Calculated properties

| compound | symmetry | case | measured | functional | remark | result |
|---|---|---|---|---|---|---|
| PdNi2Ga | P4/mmm | - | - | mBEEF | - | net magnetic moment μ 0.25 μB per atom |
| LaIr2Al2B | P4/mmm | - | - | GGA-PBEsol | - | bulk modulus K 152 GPa |
| SrMo2Si2C | P4/mmm | [100], [001] shear strain component = +3.6% | - | SCAN | - | average DOS within approximately ±0.2 eV of the Fermi level 0.403 states/eV per atom |
| MgTiCuZn | F-43m | - | - | HSE | without LO-TO splitting | highest phonon wavenumber at q = 0 (without LO–TO splitting) 286 cm-1 |
| ordered Hg0.25Cd0.75S0.5Se0.5 | R3m | - | - | WC | - | ΔHf -0.52 eV atom⁻¹ |
| Na2LiBi | P6_3/mmc | - | - | r²SCAN | - | mh* (harmonic average over directions) 0.220 m0 |
| VTaCSe2 | P3m1 | - | - | rVV10 | - | average DOS within approximately ±0.2 eV of the Fermi level 0.245 states/eV per atom; isotropic shear modulus μ (Hill approximation) 42.85 GPa; VRH-averaged elastic modulus E 106.4 GPa; C11 234.0 GPa; C12 51.00 GPa; C13 20.86 GPa |
| MgAg2SnTe4 | I-4 | under uniaxial strain of -1.2% in the [100] direction | - | r²SCAN | - | computed direct gap Eg,dir 0.662 eV |
| SrGa2O4 | Fd-3m | - | - | r²SCAN | - | conduction-band effective mass 0.30 m0 |
| skippenite (Bi2Se2Te) | R-3m | +2.4% shear strain between [1-100] and [11-20] | unstrained Bi2Se2Te (rhombohedral tetradymite-type, R-3m): highest zone-centre phonon 159 cm⁻¹ (300 K, polarised micro-Raman) | r²SCAN+D3(BJ) | without LO-TO splitting | highest phonon wavenumber at q = 0 (without LO–TO splitting) 172 cm-1 |
| ScCo2Zr | Fm-3m | - | - | GGA-PBEsol | - | ΔHf -0.36 eV atom⁻¹ |
| ordered MoS0.75Se0.25Te | P3m1 | - | - | rVV10 | - | ρ 6.598 g/cm^3; nearest-neighbor distance averaged over all atoms 2.584 Å; a-axis length 3.399 Å; cell parameter along the c axis 26.89 Å; avg. NN distance at the Mo site (6 neighbors) 2.640 Å |